DFT results

Na2Ga2SSe3 [C2] was studied in DFT (r2SCAN), where its lowest optical phonon at the zone centre (negative if imaginary) equals 63.60 cm⁻¹.
Mo2S2SeTe [P3m1] was studied in rVV10, where its volume equals 21.0 Å³/atom.
c-trizirconium tetranitride [I-43d] was studied in GAM, where its volume equals 11.6 Å³/atom. Experimentally, it has a volume of 10.94 Å³/atom (diffraction).
Within hybrid DFT (HSE06), RuLaGe [P4/nmm] is found to have a calculated band gap of 0.00 eV.
Within TM, NbTiO4 [I-4m2] is found to have a volume of 12.4 Å³/atom.
zirconium monotelluride [P-6m2] (+0.8% biaxial strain in the (10-10) plane) was studied in hybrid DFT (HSE06) (remark: without LO-TO splitting), where its highest zone-center phonon equals 209 cm-1.
3C-OsBaO3 (at 8 GPa) was studied in BEEF-vdW, where its density of states within about 0.2 eV of the Fermi level equals 0.850 states/eV per atom.
Within DFT (r2SCAN), In4NP3 [R3m] (+1% biaxial strain in the (0001) plane) (remark: doubtful: the average over energy may be far from the value at the Fermi level itself, and can even change the other way) is found to have a density of states within about 0.2 eV of the Fermi level of 0.043 states/eV per atom.
Within DFT (PBEsol), MgCa5SSe5 [Cm] is found to have a static dielectric constant of 13.8.
Within DFT (PBEsol), ZrInTe [P4/nmm] is found to have a Drude plasma energy (mean over directions) of 2.485 eV, a Drude plasma energy (in the basal plane) of 2.979 eV, a Drude plasma energy (along c) of 0.880 eV, a resistivity times mean free path, ρλ (mean over directions) of 35.33 10⁻¹⁶ Ω m², a resistivity times mean free path, ρλ (in the basal plane) of 25.63 10⁻¹⁶ Ω m² and a resistivity times mean free path, ρλ (along c) of 145.2 10⁻¹⁶ Ω m².
Within vdW-DF2, AuPt [P4/mmm] (1 + 1 superlattice) is found to have a volume of 19.1 Å³/atom.
Al3Pt [P-3m1] (on the lattice of CuAl3) was studied in DFT (r2SCAN), where its resistivity at 300 K equals 7.2 μΩ cm.